First-principles data

PET-OMat-S+D3(BJ) (machine-learned potential) gives monoclinic InSe [C2/m, monoclinic] (at 1.5 GPa) (remark: doubtful) a volume per atom of 24.0 A^3/atom. PET-MAD-S 1.6 (machine-learned potential) predicts that MgZn5O6 [P3m1] (-2% uniaxial strain along [1-100]) has a volume per atom of 11.7 A^3/atom. PET-OMat-S+D3(BJ) (machine-learned potential) predicts that RbFeF<sub>3</sub> [Pm-3m, cubic] (remark: not the ground state) has a volume per atom of 15.0 A^3/atom. PBE gives Ba<sub>3</sub>ZrNb<sub>2</sub>O<sub>9</sub> [Cmmm, orthorhombic] a volume per atom of 14.4 A^3/atom. vdW-DF predicts that AgCuAl<sub>2</sub> [Cm, monoclinic] (+0.8% uniaxial strain along [001]) has a volume per atom of 16.4 A^3/atom. PET-OMat-S (machine-learned potential) gives GaBN<sub>2</sub> [R3m, rhombohedral] (at 10 GPa) a volume per atom of 8.4 A^3/atom. PBE+D3 predicts that NaBiS<sub>2</sub> [I4<sub>1</sub>/amd, tetragonal] has a volume per atom of 23.7 A^3/atom. GFN1-xTB (tight binding) gives Ge3Si7 [Cm] a volume per atom of 22.6 A^3/atom. r²SCAN predicts that In<sub>4</sub>GaSc<sub>3</sub>N<sub>8</sub> [P3m1, trigonal] has a volume per atom of 14.7 A^3/atom. PBEsol gives LiPF6 [R-3] (+1% biaxial strain in the (0001) plane) a volume per atom of 10.7 A^3/atom. CHGNet 0.3.0 (machine-learned potential) gives CoPdF<sub>4</sub> [Cmmm, orthorhombic] a volume per atom of 13.2 A^3/atom. r²SCAN predicts that Au<sub>3</sub>CuSn<sub>4</sub> [P2/m, monoclinic] (-3% uniaxial strain along [001]) has a volume per atom of 21.8 A^3/atom. PBEsol predicts that Ca<sub>4</sub>CI<sub>4</sub> [I4/mmm, tetragonal] has a volume per atom of 28.3 A^3/atom. MS2 predicts that BaSrOSe [P4/mmm, tetragonal] (at 6 GPa) has a volume per atom of 24.7 A^3/atom. LDA gives MoSeTe [P-6m2, hexagonal] a volume per atom of 21.4 A^3/atom. PBEsol predicts that CuAl2O4 [Fd-3m] has a volume per atom of 9.4 A^3/atom. As measured, it has a volume of 9.40 Å³/atom (diffraction).